DFT results

r²SCAN predicts that the (100) surface of Cs2AgSb (Cmcm) has a VBM depth below vacuum of 1.72 eV. r2SCAN+rVV10 gives CsSbTe2 (R-3m) a theoretical density of 5.45 g/cm³, a ΔE vs. competing phases of 22 meV per atom and an E_coh per atom of 2.77 eV/atom. r²SCAN gives Zr₂TaCu₂C₃ (No. 139) a G of 137 GPa and a modulus of elasticity of 336 GPa. r2SCAN+rVV10 gives HfSbPS6 (P21/c) a formation energy from the elements of -0.79 eV/atom. r²SCAN predicts that Hf₃NbC₄ (No. 166) has a G of 206 GPa and a modulus of elasticity of 489 GPa. r²SCAN gives AlPO4 (C2/m) a volume of 14.7 Å^3/atom. Experiment gives AlPO4 (P3121) a volume of 12.89 Å³/atom (diffraction). r²SCAN predicts that ScZrN (No. 119) has a total magnetic moment per atom of 0.00 Bohr magnetons per atom. r2SCAN+DMFT at 600 K with a fixed double counting predicts that MgFe₂ZnGe₂ (No. 129) (double counting: fixed, bands: r2scan, kelvin: 600) has a magnetic-ion contribution to the states at the poorer edge of the DMFT gap (0 if there is no gap or a wide band sets it) of 0.00 %. r²SCAN predicts that TaCo₂Zn (No. 225) has a theoretical density of 11.76 g/cm³, a ΔE vs. competing phases of -84 meV per atom, an E_coh per atom of 4.94 eV/atom and a density of states at the Fermi level of 0.27 per eV per atom. r²SCAN predicts that B2 TiZn (Pm-3m) has a total magnetic moment per atom of 0.00 Bohr magnetons per atom. r²SCAN predicts that PtAu₂O₅ (No. 14) has a theoretical density of 11.14 g/cm³, a ΔE vs. competing phases of 120 meV per atom and an E_coh per atom of 3.55 eV/atom. r2SCAN+DMFT at 600 K with a fixed double counting predicts that HfTaFe₄ (No. 216) (double counting: fixed, bands: r2scan, kelvin: 600) has a magnetic-ion contribution to the states at the poorer edge of the DMFT gap (0 if there is no gap or a wide band sets it) of 0.00 %.